How well do first-principles methods describe rock-salt ZrN (Fm-3m)?

Lattice thermal conductivity at 300 K. Calculations give 100 W/(m K) with r²SCAN. Measurements give 16.75 W/(m K) (thermal conductivity, fcc) and 20.5 W/(m K) (thermal conductivity).

C44. Calculations give 124.3 GPa with r2SCAN+rVV10, 114.5 GPa with RPBE+SOC, 122.5 GPa with SCAN, 114.8 GPa with TPSS, 114.8 GPa with optB88-vdW, 125.6 GPa with DFT-LDA, 126 GPa with r2SCAN+D3, 101.2 GPa with PET-OMat-S (machine-learned potential), 123 GPa with MS2, 131.5 GPa with HSE, 95.86 GPa with PET-OMAD-S (machine-learned potential), 122.6 GPa with GGA-PBEsol, 119 GPa with GGA-PBE and 130 GPa with PBE0. Measurements give 138 GPa (rock salt).

Bulk modulus. Calculations give 262.7 GPa with SevenNet-0 (machine-learned potential), 270.2 GPa with GGA-PBEsol, 240.4 GPa with SevenNet-l3i5 (machine-learned potential), 276 GPa with PBE0, 284.4 GPa with DFT-LDA, 238.8 GPa with PET-OMat-S (machine-learned potential), 269 GPa with r2SCAN+rVV10, 264 GPa with r²SCAN, 250.3 GPa with GGA-PBE, 260 GPa with rev-vdW-DF2, 250.6 GPa with LAK, 265.6 GPa with rSCAN, 274.8 GPa with HSE and 260.8 GPa with vdW-DF3-opt2. In the lab it is 216 GPa (single crystal, from measured single-crystal elastic constants), 248 GPa and 249 GPa (cubic rocksalt).